| compound | symmetry | case | theory | remark | result | measured |
|---|---|---|---|---|---|---|
| 2H-NbS₂ | - | Sb_Nb defect, 1 out of 8 | PBEsol | - | density of states within about 0.4 eV of the Fermi level 0.612 states/eV per atom | - |
| Rh | Fm-3m | - | LDA | - | density of states within about 0.4 eV of the Fermi level 1.430 states/eV per atom | - |
| Mg₂ScZn | P4mm | Al_Zn defect, 1 out of 8 | LDA | - | density of states within about 0.4 eV of the Fermi level 0.668 states/eV per atom | - |
| Cu₂AlBS₄ (100) | I4̄ | slab thickness = 7.6 Å | PBEsol | - | ionization potential 5.6 eV | - |
| In6AlGaAs6P2 | I4/mmm | - | PET-OMat-S (machine-learned potential) | - | formation energy 0.0 eV per atom | - |
| La₂PdIn₂ (010) | C2/m | slab thickness = 8.0 Å | HSE06 | - | work function 3.0 eV | - |
| InGa₂AlO₆ | R3̄ | - | SevenNet-l3i5 (machine-learned potential) | - | shear modulus (Hill average) 87.45 GPa; Young's modulus (Hill average) 222.7 GPa; elastic constant C11 351.7 GPa; elastic constant C12 141.0 GPa; elastic constant C13 69.07 GPa; elastic constant C33 253.1 GPa | - |
| Cs₂P₂MnSe₆ | P2₁/c | As_Se defect (site 2 of 3), x_As = 4.17% | PBEsol | - | calculated widest gap near the Fermi level 0.401 eV; calculated gap between filled and empty levels 0.401 eV | undoped Cs2P2MnSe6 (P21/c): band gap 2.19 eV (powder, 295 K, diffuse reflectance) |
| Ca₄MgS₅ | Immm | - | r²SCAN | - | volume 22 Å³ per atom | - |
| MgCd₃Zn₂Te₅Se | Cm | - | MACE-MPA-0 (machine-learned potential) | - | transverse speed of sound in a polycrystal 1.678 km/s; elastic Debye temperature 174.8 K | - |
| MgLa2GeO6 | R-3 | neutral O vacancy, 30-atom cell, from the pure elements | HSE06 | doubtful: it includes the strain energy of another functional's geometry | formation energy 5.4 eV | - |
| ScAuZnIn | F-43m | - | HSE06 | - | calculated band gap 0.0 eV | - |
| VTaO₄ | P2/c | neutral antisite vanadium on the Ta sublattice, 24-atom host supercell | HSE06 | doubtful | calculated widest gap near the Fermi level 1.272 eV | - |
| Pb₃Ti₂SnO₉ | Pmm2 | neutral V_O defect (site 3 of 6), 30-atom supercell, referenced to the pure elements | HSE06 | doubtful: it includes the strain energy of another functional's geometry | formation energy 5.2 eV | - |
| NiCu₃Al₂ | P3m1 | - | HISS | - | density of states within about 0.4 eV of the Fermi level 0.293 states/eV per atom | - |
| CoPdSb₂ | P3̄m1 | - | PBEsol | - | bulk modulus 136 GPa | - |